Computed values

Task: estimate the AM05 result for fluorite-type CoSi2 (space group Fm-3m).
Answer: V/N 12.4 Å³ per atom
In experiments on it, the volume is 12.87 Å³/atom (diffraction).